DFT results

## PbGeCTe, sheet
rSCAN results
remark: doubtful
workfunction: 3.3 eV

## GaCuSTe (space group R3m), [0001] axis strained uniaxially by -1%
r²SCAN+rVV10 results
calculated minimum direct energy gap: 0.878 eV

## Ti2SiGe (space group Pmmm)
PET-OMAD-S (machine-learned potential) results
volume per atom: 15 Å^3/atom

## Al2PAs (space group R3m)
HSE06@PBE results
calculated minimum direct energy gap: 2.870 eV

## Pb4SSe3 (space group Pmm2)
DFT-r2SCAN results
calculated energy gap: 0.6 eV

## TlGaSeTe (space group P-6m2)
PET-MAD-S 1.6+D3(BJ) (machine-learned potential) results
Hill shear modulus: 14.34 GPa
VRH Young's modulus: 36.79 GPa
elastic stiffness constant C11: 66.18 GPa
elastic stiffness constant C12: 22.18 GPa
elastic stiffness constant C13: 10.75 GPa
elastic stiffness constant C33: 43.45 GPa

## Tl2Li4CTe (space group R-3m)
DFT-PBE results
enthalpy of formation: 0.1 eV per atom

## cadmium chloride (CdCl2), sheet, +3% in-plane uniaxial strain perpendicular to the shortest lattice vector
DFT-HSE06 results
calculated energy gap: 5.2 eV

## HfAl2SrO6 (space group P4/mmm), P = 2 GPa
DFT-HSE06 results
calculated energy gap: 3.6 eV

## Co2Fe3 (space group C2/m)
EAM (force field) results
compression modulus: 184 GPa

## manganese telluride (MnTe) (space group P63/mmc), [11-20] axis strained uniaxially by +2%
DFT (LDA) results
remark: not the ground state
mean density of states in a window of roughly ±0.2 eV centred on EF: 1.258 states/eV per atom
mean magnitude of the group velocity on the Fermi surface: 2.756 10⁵ m/s
DOS spin polarization near EF: -48.34 %
maximum atom-resolved spin moment: 3.189 μB
experiment: MnTe (P63/mmc): ordered moment 4.62 μB (for Mn, at 2 K, by neutron diffraction, on a single crystal)

## BiInZnNi (space group P3m1), +1.5% biaxial strain parallel to (0001)
SCAN results
mean density of states in a window of roughly ±0.2 eV centred on EF: 0.378 states/eV per atom
mean magnitude of the group velocity on the Fermi surface: 8.100 10⁵ m/s

## Bi2Sn2Ni3 (space group Cm)
DFT (LDA) results
remark: doubtful: it includes the strain energy of another functional's geometry
enthalpy of formation: -0.1 eV per atom

## Hf2CaBaO6 (space group I-42m)
DFT-PBEsol results
volume per atom: 14 Å^3/atom

## In3PAs2 (space group Imm2)
GFN1-xTB (tight binding) results
volume per atom: 28 Å^3/atom

## HfZrSr2O6 (space group P4mm)
vdW-DF-C09 results
remark: doubtful
harmonic average of the effective mass of holes over crystal directions: 1.374 mₑ